Calculations on TaS2 (space group P-62c) with r2SCAN+rVV10 yield a V/N of 20 A^3/atom. When TaS2 (Fmm2) is measured, the volume is 35.06 Å³/atom (diffraction). With r²SCAN, we obtain for orthorhombic Ta2W2C3 (space group Pmc2_1, orthorhombic) an enthalpy of formation of -0.3 eV per atom. Calculations on triclinic LiHgZn2AlS5 (space group P1, triclinic) with PBEsol with ACBN0's U's yield a site-averaged ACBN0 Hubbard correction U for the p manifold of the anion with the highest electronegativity of 4.2 eV. Calculations on tetragonal Ta14W2Sb (space group I4/mmm, tetragonal) with r2SCAN+rVV10 yield a shear modulus of 65 GPa and a tensile modulus of 178 GPa. Calculations on monoclinic Zn10PdO12 (space group C2/m, monoclinic) with HSE06 yield a total magnetic moment per atom of 0.0 μ_B/atom. With r²SCAN, we obtain for Tc3P (space group C2/m) a total magnetic moment per atom of 0.0 μ_B/atom. Calculations on orthorhombic Cs2HfSb2 (space group Ibam, orthorhombic) with HSE06 yield a calculated electronic band gap of 0.8 eV. With r²SCAN, we obtain for the (107) surface of Ta2NbW2Re4 (space group I4/mmm) a surface energy γ of 3.4 J/m². Calculations on monoclinic ordered Hg0.375Zn0.625SnP2 (space group C2, monoclinic) with r2SCAN+rVV10 yield a bulk modulus B0 of 73 GPa. Calculations on HfTi2Os (space group Fm-3m) with r²SCAN yield a V/N of 17 A^3/atom. With r²SCAN, we obtain for high-pressure clinoenstatite (MgSiO3) (space group C2/c) an enthalpy of formation of -3.1 eV per atom. Experimentally, MgSiO3 (phase not stated) has a formation enthalpy of -370.2 kcal/mol (298 K). With r²SCAN, we obtain for Ag2MgGeS4 (space group I-42m) an enthalpy of formation of -0.6 eV per atom.